First-principles data

AlInO₃ [R3m, no. 160] / MACE-MPA-0 (machine-learned potential) / average volume per atom: 11.2 A^3/atom
Al₃Tl₃Se₅Te [Cm, no. 8] / PBE+D3(BJ) / average volume per atom: 28.4 A^3/atom
Be₂Ge₂As₃P [Pm, no. 6] / DFT (PBE) / average volume per atom: 19.8 A^3/atom
CsMgBr3 [R-3m] / SevenNet-0 (machine-learned potential) / average volume per atom: 33.8 A^3/atom
GST124 (GeSb₂Te₄) [R3̄m, no. 166] / DFT (r2SCAN) / average volume per atom: 29.9 A^3/atom
InAlGa₂O₆ [Cm, no. 8] / DFT (PBE) / average volume per atom: 11.6 A^3/atom
scandium aluminate (ScAlO₃) [R3c, no. 161] / DFT (PBE) / average volume per atom: 10.1 A^3/atom; vs experiment: ScAlO3 (Pnma): volume 9.30 Å³/atom (293 K, diffraction)
NaPb2LaTi4O12 [P-42m] / MACE-MPA-0 (machine-learned potential) / average volume per atom: 12.2 A^3/atom
Zn₃Mg₂O₅ [Imm2, no. 44] / DFT (PBE) / average volume per atom: 12.4 A^3/atom
wurtzite mercury telluride / DFT (PBEsol) / average volume per atom: 34.5 A^3/atom; vs experiment: HgTe (F-43m): volume 33.50 Å³/atom (diffraction)
AlGaInPAs₂ [Pm, no. 6] / DFT (PBEsol) / average volume per atom: 23.6 A^3/atom
TiZrHfN₃ [Imm2, no. 44] / DFT (PBE) / average volume per atom: 11.2 A^3/atom
D03 GaFe₃ [Fm3̄m, no. 225] / MACE-MPA-0 (machine-learned potential) / average volume per atom: 12.3 A^3/atom; vs experiment: GaFe3 (Pm-3m): volume 12.67 Å³/atom (diffraction)
Ti₄C₃N [Pm3̄m, no. 221] / GFN1-xTB (tight binding) / average volume per atom: 9.7 A^3/atom
CaCu5-type lanthanum pentanickel [P6/mmm, no. 191] / PET-OMat-S (machine-learned potential) / average volume per atom: 14.2 A^3/atom; vs experiment: volume 14.42 Å³/atom (diffraction)
GeSb2STe3 [R3m] / DFT (LDA) / average volume per atom: 27.5 A^3/atom
Al₂YN₃ [Cmc2₁, no. 36] / DFT (PBEsol) / average volume per atom: 12.4 A^3/atom
TiHfSe₄ [P2₁/m, no. 11] / DFT (r2SCAN) / average volume per atom: 22.0 A^3/atom
TiHf₃O₈ [I4̄2m, no. 121] / MACE-MPA-0 (machine-learned potential) / average volume per atom: 11.1 A^3/atom
Al₂GaInO₆ [R3, no. 146] / DFT (PBE) / average volume per atom: 10.2 A^3/atom
InAuSn8 [C222] / DFT (LDA) / average volume per atom: 25.6 A^3/atom
wurtzite zinc sulfide / PET-OMat-S (machine-learned potential) / average volume per atom: 20.2 A^3/atom; vs experiment: volume 19.81 Å³/atom (diffraction)
NaSbSe₂ [C2/m, no. 12] / DFT (PBEsol) / average volume per atom: 25.3 A^3/atom
PbSnGeSiO₈ [Pmmm, no. 47] / MACE-MPA-0 (machine-learned potential) / average volume per atom: 11.4 A^3/atom